According to r2SCAN+D3(BJ), monoclinic Hf2 S5 Se3 Ti2 [Pm] has a mean atomic volume of 22 A^3/atom.
According to r2SCAN meta-GGA, trigonal ordered Hf0.5Zr0.5C [P-3m1] has a formation energy of -1.0 eV atom⁻¹.
According to MACE-MPA-0 (machine-learned potential), monoclinic Ba2 Ca1 O6 Ta1 [C2/m] (biaxial ε_∥ = -0.5%, (001) plane) has a strain energy of 0.391 meV per atom and a direction-averaged in-plane stress σ_ip (positive for tension) of -0.793 GPa.
According to DFT-LDA, trigonal C4 Nb1 Si1 Ta2 [P3m1] (remark: doubtful: it includes the strain energy of another functional's geometry) has a formation energy of 0.1 eV atom⁻¹.
According to DFT-LDA, mu-Nb6Co7 [R-3m] has a net magnetization of 0.0 μB per atom.
According to r2SCAN meta-GGA, orthorhombic chromium ditelluride (CrTe2) [Pnnm] (remark: not the ground state) has a net magnetization of 0.0 μB per atom. When CrTe2 (P-3m1) is measured, the saturation moment per atom is 0.5667 μB.
According to revPBE0, tetragonal Bi4 Hf1 Pt4 Zr2 [I-42m] ([100], [001] shear strain component = +3.38%) has a computed smallest valence-to-conduction band gap at the same k-point of 1.626 eV.
According to r2SCAN+rVV10, rhombohedral lutetium sesquisulfide (Lu2S3) [R-3m] has an average electron effective mass of 0.60 m0.
According to rev-vdW-DF2, rhombohedral Ga2 S2 Se1 [R-3m] has a mean atomic volume of 20 A^3/atom.
According to MACE-MPA-0 (machine-learned potential), monoclinic La4 P1 S1 Te2 [P2/m] has a K_0 of 58 GPa.
According to r2SCAN meta-GGA, rhombohedral Au2 Bi1 Se1 [R-3m] has a mean atomic volume of 23 A^3/atom.
At the vdW-DF3-opt1 level, orthorhombic Pd1 Si1 W1 [Pnma] shows a density of states N(E) averaged over approximately E_F ± 0.4 eV of 0.615 states/eV per atom.
According to optB88-vdW, orthorhombic Ca2 Cd1 P1 Sb1 [Cmc2_1] (+1% [100] uniaxial strain) has a computed bandgap of 0.8 eV.
At the MACE-MPA-0 (machine-learned potential) level, triclinic Al5 Co2 Ir2 Ni1 [P-1] (P-1 atomic arrangement) shows a transverse elastic wave velocity in the polycrystal of 3.206 km s⁻¹ and a Debye temperature Θ_D from the average sound velocity of 457.4 K.
According to MEAM (force field), monoclinic Co1 Fe3 Mn2 [C2/m] (biaxial ε_∥ = +1.6%, (001) plane) has a strain energy of 3.712 meV per atom and a direction-averaged in-plane stress σ_ip (positive for tension) of 2.962 GPa.
According to HSE06 hybrid DFT, orthorhombic Fe1 N1 V3 [Cmcm] has a mean atomic volume of 11 A^3/atom.
According to HSE06 hybrid DFT, tetragonal Cs3 O4 Rh1 [I4/mmm] has a computed bandgap of 1.2 eV.
According to Stillinger-Weber (force field), tetragonal Cd1 S3 Se2 Zn4 [I-4m2] has a lowest optical phonon frequency at Γ (imaginary shown as negative) of 59.61 cm-1.
According to GGA-PBEsol, tetragonal La2 P3 Pd2 Pt2 [I-4m2] has a formation energy of -1.2 eV atom⁻¹.
According to PBEsol+U, tetragonal Cl4 Fe1 Pd1 [I-4] (moments aligned ↑↑↓↓) has a net magnetization of 0.0 μB per atom.
According to PET-OMAD-S (machine-learned potential), tetragonal copper selenophosphate (Cu3PSe4) [I-42m] has a formation energy of -0.2 eV atom⁻¹.
At the GGA-PBEsol level, triclinic Al11 Cr4 [P-1] (+1.2% [100] uniaxial strain) shows a distance from Al to its farthest first-shell neighbor of 3.250 angstrom and an avg. transverse strain ε_T of -0.202 %.
At the BEEF-vdW level, HfTa2VC3 [R3m] (+1% biaxial strain in the (0001) plane) shows a density of states N(E) averaged over approximately E_F ± 0.2 eV of 0.759 states/eV per atom, a strain energy of 2.716 meV per atom and a direction-averaged in-plane stress σ_ip (positive for tension) of 3.727 GPa.
According to DD-r2SCANH, tetragonal Ba1 Mg1 O1 Sb2 Sr2 [I4mm] has a computed bandgap of 1.7 eV.
According to OFR2, monoclinic Sb1 Se3 Te1 [P2_1/m] has a density of states N(E) averaged over approximately E_F ± 0.2 eV of 0.424 states/eV per atom.
At the DD-r2SCANH level, orthorhombic discandium trisulfide (Sc2S3) [Fddd] shows a computed smallest valence-to-conduction band gap at the same k-point of 2.292 eV. Measurements on it find a band gap of 2.8 eV.
At the MACE-MPA-0 (machine-learned potential) level, trigonal Cd3 Hg1 S3 Te1 [P3m1] shows a formation energy of -0.4 eV atom⁻¹.
At the HSE06 hybrid DFT level, NpCuPO [P4/nmm] (+2.4% uniaxial strain along [001]) shows a computed bandgap of 0.0 eV.
According to rev-vdW-DF2, a sheet of PdNb2Se6 has a computed bandgap of 0.0 eV.
According to MACE-MPA-0 (machine-learned potential), Y5Nb2O12 [C2/m] has a modulus of rigidity (Hill average) of 59.85 GPa, an E_VRH of 158.3 GPa, a Poisson's ratio ν_H in the Hill approximation of 0.323, a polycrystalline longitudinal elastic wave velocity v_l of 6.606 km s⁻¹, a transverse elastic wave velocity in the polycrystal of 3.381 km s⁻¹ and a Debye temperature Θ_D from the average sound velocity of 471.0 K.
At the PET-OMat-S (machine-learned potential) level, hexagonal Fe1 Hf3 Sb2 Zr3 [P-62m] shows a K_0 of 112 GPa.
According to BLYP, triclinic C1 S2 Sc4 Se1 [P-1] has a computed bandgap of 0.0 eV.